Calculated properties

* CuNbO3 [C2/m]: HSEsol theoretical smallest direct band-gap energy Eg,dir 2.40 eV, crystal density 4.99 g/cm3, formation energy ΔEcp relative to the most competing phases 22 meV atom⁻¹ [measured: smallest direct gap 2.09 eV (powder, diffuse reflectance)]
* HgAu2SiSe3S [Cm]: DFT-HSE06 theoretical smallest direct band-gap energy Eg,dir 1.20 eV
* Cu2InAlS4 [I-4]: DFT-HSE06 theoretical smallest direct band-gap energy Eg,dir 2.07 eV, theoretical Eg^SOC 2.05 eV
* α-Sr2V2O7 [P-1]: DFT-HSE06 theoretical smallest direct band-gap energy Eg,dir 5.12 eV, crystal density 3.96 g/cm3, formation energy ΔEcp relative to the most competing phases -39 meV atom⁻¹ [measured: band gap 2.97 eV (powder, UV-visible absorption edge)]
* CaY2O4 [Pnma]: DFT-HSE06 theoretical smallest direct band-gap energy Eg,dir 5.38 eV, crystal density 4.84 g/cm3, formation energy ΔEcp relative to the most competing phases 69 meV atom⁻¹
* MgZn3Se4 [I-42m]: DFT-HSE06 theoretical smallest direct band-gap energy Eg,dir 2.62 eV, theoretical Eg^SOC 2.48 eV, crystal density 4.65 g/cm3, formation energy ΔEcp relative to the most competing phases 10 meV atom⁻¹
* orthorhombic BaSi2 [Pnma]: DFT-r2SCAN theoretical smallest direct band-gap energy Eg,dir 1.15 eV [measured: BaSi2 (Pnma): smallest direct gap 1.39 eV (film, 500 nm, 295 K, direct absorption edge from photocurrent spectrum)]
* LuMoO4 [P-1]: r2SCAN0 theoretical smallest direct band-gap energy Eg,dir 3.04 eV, crystal density 7.47 g/cm3, formation energy ΔEcp relative to the most competing phases 107 meV atom⁻¹
* RbNa2TaO4 [I-42m]: DFT-HSE06 theoretical smallest direct band-gap energy Eg,dir 5.70 eV
* Ca3Ag2Zn2P4 [P-3m1]: DFT-HSE06 theoretical smallest direct band-gap energy Eg,dir 0.11 eV, theoretical Eg^SOC 0.11 eV, crystal density 4.36 g/cm3, formation energy ΔEcp relative to the most competing phases 44 meV atom⁻¹
* Lu3Sb5O12 [I-43m]: DFT-HSE06 theoretical smallest direct band-gap energy Eg,dir 4.24 eV
* BaSr(O2)2 [C2/m]: DFT-HSE06 theoretical smallest direct band-gap energy Eg,dir 4.71 eV